{"compound": "LuAl(BO3)2", "space_group": "R-3", "method": "harmonic phonons in HSE06 (as a correction to r²SCAN's)", "mean phonon frequency by HSE06 [cm⁻¹]": 562, "zero-point energy by HSE06 [meV per atom]": 104.6, "lowest phonon among the waves that double the cell (negative if imaginary) by HSE06 [cm⁻¹]": 77, "highest phonon by HSE06 [cm⁻¹]": 1430}
{"compound": "HfZrC2", "space_group": "P4/mmm", "method": "r2SCAN", "root-mean-square Fermi velocity [10⁵ m/s]": 6.45}
{"compound": "monoclinic Dy2O3", "space_group": "C2/m", "method": "r²SCAN+rVV10", "remark": "4f moments left out", "magnetic moment [μB per atom]": 0.0}
{"compound": "PrRh6P4", "space_group": "P-6", "method": "r²SCAN, from the optical spectrum", "plasma energy of the free electrons [eV]": 2.25}
{"compound": "Sr2Mg2Sb3", "space_group": "C2/m", "method": "r²SCAN+rVV10", "volume [Å³ per atom]": 31}
{"compound": "cubic perovskite KMgH3", "method": "HSE06", "calculated least direct gap [eV]": 5.92}
{"compound": "CuInSnS4 thiospinel", "space_group": "Imma", "method": "HSE06", "calculated band gap [eV]": 1.3, "measured": "CuInSnS4 (alloy, Fd-3m): band gap = 1.58 eV (80 K, photoluminescence)"}
{"compound": "Mn2TiO4", "space_group": "P4_322", "method": "r2SCAN", "largest atomic moment [μB]": 4.10, "magnetisation [T]": 0.00, "lead of parallel spins over the best other order [meV per magnetic atom]": -72, "measured": "ordered moment = 4.9 μB (α, for Mn, Mn I site, neutron diffraction); Mn2TiO4 (inverse spinel, Fd-3m): saturation moment per atom = 0.071 μB (0 K)"}
{"compound": "MgP2", "space_group": "Pna2_1", "system": "(201) surface plane", "method": "r2SCAN", "surface energy [J/m²]": 0.7}
{"compound": "BaGa4O7", "space_group": "C2/c", "method": "Boltzmann equation in r²SCAN", "share of the lattice thermal conductivity that is tunnelling between modes at 300 K by the Boltzmann equation in r2SCAN [%]": 8.28, "ratio of the lattice thermal conductivity in r2SCAN at 300 K in the best direction to that in the worst": 1.68, "lattice thermal conductivity in r2SCAN at 300 K in the worst direction [W/(m K)]": 3.70, "mean width of the phonons, as a share of their frequency, in r2SCAN at 300 K [%]": 1.9, "mean lattice thermal conductivity at 300 K by the Boltzmann equation in r2SCAN [W/(m K)]": 4.65}
{"compound": "Hg2BeTe3", "space_group": "Cc", "method": "HSE06", "calculated least direct gap [eV]": 1.17, "calculated band gap with spin-orbit coupling [eV]": 0.89}
{"compound": "Y5P4Se", "space_group": "Immm", "method": "r2SCAN", "formation energy [eV per atom]": -2.0}
{"compound": "orthorhombic Sr2Si", "space_group": "Pnma", "method": "HSE06", "calculated band gap [eV]": 0.8}
{"compound": "L12 Mn3Ir", "method": "r2SCAN", "bulk modulus [GPa]": 143}
{"compound": "CaIn5O8", "space_group": "R-3m", "method": "r2SCAN", "density [g/cm³]": 6.26, "energy above competing phases [meV/atom]": 73, "cohesive energy [eV/atom]": 4.57, "states at Fermi level [per eV per atom]": 0.08}
{"compound": "MnSn2", "space_group": "I4/mcm", "system": "(110) surface plane", "method": "r2SCAN", "surface energy [J/m²]": 0.7}
{"compound": "MgAgAs-type YAuPb", "method": "r2SCAN", "calculated band gap [eV]": 0.0}
{"compound": "Fe5Co4Ge", "space_group": "C2/m", "method": "r²SCAN+DMFT at 600 K with a fixed double counting, paramagnetic, with an assumed rate for phonons", "resistivity at 600 K by DMFT [μΩ cm]": 129.6, "paramagnet's Seebeck coefficient at 600 K by DMFT [μV/K]": -10}
{"compound": "Ba2Pt3", "space_group": "P-3m1", "method": "r2SCAN", "volume [Å³ per atom]": 35}
{"compound": "Sr2Ga2O5", "space_group": "Pbca", "method": "r²SCANh", "calculated band gap [eV]": 4.7}
{"compound": "MgCdGe2P4", "space_group": "I-4", "method": "AMSET without the carriers' screening of phonons (r²SCAN's bands fitted to HSE06's, with spin-orbit coupling)", "mobility of electrons at 900 K by AMSET [cm²/(V s)]": 51, "Seebeck coefficient with 10¹⁹ electrons per cm³ at 900 K by AMSET [μV/K]": -476, "mobility of electrons at 900 K by AMSET along the second-best axis [cm²/(V s)]": 50, "rate at which polar phonons scatter electrons in the pure crystal at 900 K [per ps]": 66.0, "share of polar phonons in the pure crystal's scattering of electrons at 900 K [%]": 88, "conductivity with 10¹⁹ electrons per cm³ at 900 K by AMSET [S/cm]": 62}
{"compound": "La3Ni2Ga3", "space_group": "C2/m", "method": "r2SCAN", "width of the hyperbolic range of photon energy [eV]": 0.00, "chroma C*": 1, "lightness L*": 79, "redness a*": 1, "yellowness b*": 0.0, "least plasma energy over polarisations [eV]": 2.16}
{"compound": "A15 Nb3Bi", "method": "Eliashberg theory (on r²SCAN's linear response, with PBEsol's spin-orbit correction)", "product of λ and the phonons' mean square energy in r2SCAN, with any correction for spin-orbit coupling [meV²]": 221, "logarithmic mean energy of the phonons that couple [meV]": 18.5}
{"compound": "Zn3Te2Se", "space_group": "Imm2", "system": "temperature: 900, bands: hse06, carriers: holes, doping: 19", "method": "perturbation theory (r²SCAN)", "electronic permittivity, as AMSET was given it": 7.4}